First-principles data

hybrid DFT (HSE06) run on InSnBr3 [C2/m] finished: mean atomic volume = 38 Å3/atom
r²SCAN+rVV10 run on TiNBr [R-3m], -1% uniaxial strain along [11-20] finished: mean atomic volume = 16 Å3/atom [lab value: unstrained TiNBr (Pmmn): volume 18.26 Å³/atom (diffraction)]
hybrid DFT (HSE06) run on Fe2P-type CoNiP finished: mean atomic volume = 10 Å3/atom
DFT (r2SCAN) run on Ta5Cu [P2/m] finished: mean atomic volume = 17 Å3/atom
HSE12+SOC run on double perovskite MgLa2GeO6, +2% uniaxial strain along [11-20] finished: mean atomic volume = 12 Å3/atom
EAM (force field) run on Ti2TaPd [P4/mmm] finished: mean atomic volume = 17 Å3/atom
DFT (r2SCAN) run on Ti3FeIrGa3 [P-6] finished: mean atomic volume = 15 Å3/atom
PBEsol+SOC run on Cu2C [Fm-3m] finished: mean atomic volume = 10 Å3/atom